Q: What does r2SCAN+U give for orthorhombic Ni4GeO6 in Pmma, No. 51?
A: The volume is 9.9 Å³ per atom.

In experiments on GaTe (C2/m), the volume is 29.94 Å³/atom (diffraction).
Q: What does r²SCAN give for hexagonal GaTe in P63/mmc, No. 194?
A: The volume is 31.9 Å³ per atom.

In the lab, Ac2O3 (P-3m1) shows a volume of 18.16 Å³/atom (diffraction).
Task: estimate the HSE06 result for tetragonal Ac2O3 in P42/nmc, No. 137.
Answer: volume 20.3 Å³ per atom

Task: estimate the r²SCAN result for monoclinic TiTaVCo3Sn2Bi in Cm, No. 8.
Answer: volume 17.1 Å³ per atom

Task: estimate the HSEsol result for trigonal SrAl2C2 in P-3m1, No. 164.
Answer: volume 13.8 Å³ per atom

Q: What does r²SCAN give for trigonal Cs3Ta2As4O12Cl in P-3, No. 147?
A: The volume is 20.8 Å³ per atom.

Q: What does r²SCAN give for trigonal Sc3C2 in P3m1, No. 156?
A: The volume is 16.1 Å³ per atom.

Q: What does r²SCAN give for monoclinic Mn2Fe6GeAs7 in Pm, No. 6?
A: The volume is 14.6 Å³ per atom.